When Hg5SSe5Zn (Pm) is calculated with Stillinger-Weber (force field), the min. optical phonon freq. at Γ (imag. as negative) is 39.20 1/cm.

We ran DFT-LDA on GaAlAs2 (F-43m) (remark: doubtful: it includes the strain energy of another functional's geometry) and found that its ΔH_f is -0.4 eV atom⁻¹.

In the lab, unstrained CSi (P3m1) shows a volume of 10.34 Å³/atom (diffraction). When 39R-CSi (+1.5% biaxial strain in the (0001) plane) is calculated with PET-OMAD-S (machine-learned potential), the atomic volume is 11 Å^3/atom.

We ran GFN1-xTB (tight binding) on Ge2Si3Sn (Imm2) and found that its B_0 is 75 GPa.

We ran PBEsol+U on barium hafnium zirconium oxide (Ba3HfZr2O9) (Cmmm) (remark: doubtful) and found that its hole eff. mass (directional harmonic avg.) is 1.186 m_0.

We ran DFT (r2SCAN) on layered hexagonal AlN (started as P63/mmc) (remark: doubtful: it includes the strain energy of another functional's geometry) and found that its energy relative to wurtzite is 101.6 meV atom⁻¹.

When CSeSi2Te5 (P3m1) (at 2 GPa) is calculated with rev-vdW-DF2, the atomic volume is 24 Å^3/atom.

We ran MACE-MPA-0 (machine-learned potential) on GeO8Si2Sn (R3m) and found that its min. optical phonon freq. at Γ (imag. as negative) is -186.6 1/cm.

Measurements on BiTaO4 (P-1) find a band gap of 3.06 eV (powder, UV-vis diffuse reflectance). When BiTaO4 (Cmmm) is calculated with DFT (r2SCAN), the computed E_g^dir is 2.110 eV.

When Te (P3221) is measured, the C44 is 31.4 GPa (trigonal, adiabatic), the Poisson's ratio is 0.33 (hexagonal), the longitudinal speed of sound is 2610 m/s (hexagonal, 293 K), the transverse speed of sound is 1.41 km/s (polycrystal, 98% dense, ultrasonic pulse-echo) and the Debye temperature is 153 K (low-temperature value). We ran DFT (PBEsol) on trigonal Te (P3221) and found that its C44 is 45.77 GPa, its Voigt-Reuss-Hill Poisson ratio ν_VRH is 0.235, its v_L (polycrystal) is 3.206 km/s, its shear sound speed (polycrystalline) is 1.887 km/s and its θ_D from elastic constants is 196.0 K.

When O8SiSn3 (R-3) (-1% biaxial strain in the (0001) plane) is calculated with DFT (PBEsol), the relative change in the (0001) interplanar spacing is 0.527 %.

When CN7Ta4Ti4 (Amm2) is calculated with MACE-MPA-0 (machine-learned potential), the min. optical phonon freq. at Γ (imag. as negative) is 36.49 1/cm.

We ran DFT (r2SCAN) on titanium nickel silicide (TiNiSi) (F-43m) and found that its C44 is 113.6 GPa, its Voigt-Reuss-Hill Poisson ratio ν_VRH is 0.245, its v_L (polycrystal) is 7.688 km/s, its shear sound speed (polycrystalline) is 4.469 km/s and its θ_D from elastic constants is 609.9 K.

We ran DFT (PBE) on intermetallic FeNiHg4 (P6222) and found that its maximum atom-resolved spin moment is 2.730 Bohr magnetons.

We ran PBE+U on manganese molybdenum oxide (Mn2Mo2O7) (Fdd2) and found that its atomic volume is 14 Å^3/atom.

In the lab, O3VY (Pnma) shows a volume of 11.14 Å³/atom (diffraction). When perovskite O3VY (Pnma) (started as P21/c) is calculated with PET-OMat-S (machine-learned potential), the atomic volume is 12 Å^3/atom.

We ran DFT (PBE) on MgCd4O5 (I-4m2) (remark: doubtful: it includes the strain energy of another functional's geometry) and found that its ΔH_f is -1.2 eV atom⁻¹.

We ran DFT (PBEsol) on ZnPbPAs (P3m1) and found that its atomic volume is 25 Å^3/atom.

Measurements on LuO4V (I41/amd) find a volume of 12.80 Å³/atom (298 K, diffraction). When zircon-type LuO4V (I41/amd) is calculated with DFT (PBE), the atomic volume is 13 Å^3/atom.

When lanthanum yttrium fluoride (LaYF6) (P2/m) is calculated with PET-MAD-S 1.6 (machine-learned potential), the atomic volume is 16 Å^3/atom.

When CuInCl4 (P2/m) is calculated with B3LYP, the computed E_g^dir is 2.348 eV.

When lead niobium tin oxide (Pb2NbSnO6) (P4mm) is calculated with RPBE, the electronic DOS in a window of about ±0.2 eV centered on the Fermi energy is 0.155 states/eV per atom.

We ran rev-vdW-DF2 on fluorite-type H2La and found that its electronic DOS in a window of about ±0.2 eV centered on the Fermi energy is 0.292 states/eV per atom, its mean Fermi velocity ⟨v_F⟩ is 5.500 10⁵ m/s, its Hill shear modulus is 34.05 GPa, its Young's modulus (Voigt–Reuss–Hill average) is 87.88 GPa, its C11 is 96.17 GPa and its C12 is 56.85 GPa.

We ran DFT (r2SCAN) on intermetallic HgZn2Pb (F-43m) and found that its electronic DOS in a window of about ±0.2 eV centered on the Fermi energy is 0.388 states/eV per atom and its mean Fermi velocity ⟨v_F⟩ is 11.51 10⁵ m/s.